Computed values

Within PBEsol, tetragonal Al4NAs2Sb (I-4, No. 82) is found to have a volume of 20.1 A^3/atom.

Within AM05, D022 Pt3V is found to have a volume of 14.3 A^3/atom. In experiments on Pt3V (I4/mmm), the volume is 14.36 Å³/atom (diffraction).

diamond-cubic germanium was studied in vdW-DF-cx, where its volume equals 22.9 A^3/atom. In experiments on it, the volume is 22.63 Å³/atom (298 K, diffraction).

Within HSE06, orthorhombic AlGaAsSb (Pmc2_1, No. 26) ((100) in-plane biaxial strain of +1%) is found to have a volume of 26.3 A^3/atom.